compound  space group  case  method  remark  result  measured
TaTi2AlB8  P6/mmm  -  DFT-HSE06  -  density of states within about 0.4 eV of the Fermi energy 0.166 states/eV per atom  -
Zn3SSe2  P3m1  -  DFT-HSE06  -  calculated direct gap Eg,dir 2.462 eV  -
AgZnHgI5  P1  -  rev-vdW-DF2  -  calculated VBM–CBM gap 1.55 eV  -
HfAuIn  #129  -  optB86b-vdW  -  density of states within about 0.2 eV of the Fermi energy 0.374 states/eV per atom  -
Au₅Ni  #123  -  DFT-PBEsol  -  ΔEf 0.02 eV/atom  -
MgGeO₃ (magnesium metagermanate)  #11  -  QSGW  -  calculated direct gap Eg,dir 7.754 eV  MgGeO3 (Pbca): optical gap = 5.68 eV (polycrystal, 295 K, diffuse reflectance)
Ba₂MgInZn₂Ga₄  #21  -  DFT-r2SCAN  without LO-TO splitting  maximum zone-center phonon frequency (no LO-TO splitting) 242 cm-1  -
Ba₃Y₂S₆  #139  -  DFT-r2SCAN  -  V/N 30.5 Å³/atom  -
SrTaIr2Al  I-4m2  -  DFT (LDA)  -  V/N 19.2 Å³/atom  -
Ta2SiB  P63/mmc  -  DFT-r2SCAN  -  V/N 14.3 Å³/atom  -
SO2  Pmc21  -  PET-OMat-S+D3(BJ) (machine-learned potential)  -  softest optical mode frequency at q = 0 (negative if unstable) -73.59 cm-1  -
ZrTiGeS₆  #156  -  DFT-HSE06  -  calculated direct gap Eg,dir 1.409 eV  -
Na₂TiTeO₆  #225  -  MACE-MPA-0 (machine-learned potential)  -  V/N 11.8 Å³/atom  -
RuCuAl₂  #225  -  DFT-PBEsol  -  bulk modulus K 175 GPa  -
Rh₃PtGa₂  #10  -  AM05  doubtful: it includes the strain energy of another functional's geometry  ΔEf -0.48 eV/atom  -
AgPbBr₃  #6  +2.4% biaxial strain in the (001) plane  MACE-MPA-0 (machine-learned potential)  -  E(ε) − E(0) 2.904 meV/atom; average in-plane normal stress (+ tensile, − compressive) 0.507 GPa  -
ordered AlP₀.₅As₀.₂₅Sb₀.₂₅  #25  -  DFT (LDA)  -  harmonic average of the effective mass of holes over crystal directions 0.359 mₑ; highest phonon frequency at q = 0 for the cell used in the calculation 407.2 cm-1  -
BaSrPt  #107  on the lattice of BaSrCu  DFT-r2SCAN  -  mean nearest-neighbour distance 3.261 angstrom; average nearest-neighbor distance at the 8-coordinate Pt site 3.274 angstrom  -
Nb₂V₃Al  #166  -2.4% biaxial strain in the (11-20) plane  DFT-r2SCAN  -  softest optical mode frequency at q = 0 (negative if unstable) 143.1 cm-1  -
Ca₂SnO₄ (dicalcium stannate)  #64  -  rigid-ion Morse (force field)  -  V/N 13.6 Å³/atom  Ca2SnO4 (Pbam): volume = 13.02 Å³/atom (diffraction)
ZrMoS₄  #59  -  GFN1-xTB (tight binding)  doubtful: it relaxed to a cell whose proportions differ from the given one's by over 8%  softest optical mode frequency at q = 0 (negative if unstable) 24.69 cm-1  -
Ta3VGa4  Cm  -  r2SCAN+rVV10+SOC  -  density of states within about 0.4 eV of the Fermi energy 0.354 states/eV per atom  -
MoRu₂Cu  #123  -  PET-OMat-S (machine-learned potential)  without LO-TO splitting  maximum zone-center phonon frequency (no LO-TO splitting) 217 cm-1  -
CdSiPAs  #24  -  PET-MAD-S 1.6 (machine-learned potential)  -  ΔEf -0.23 eV/atom  -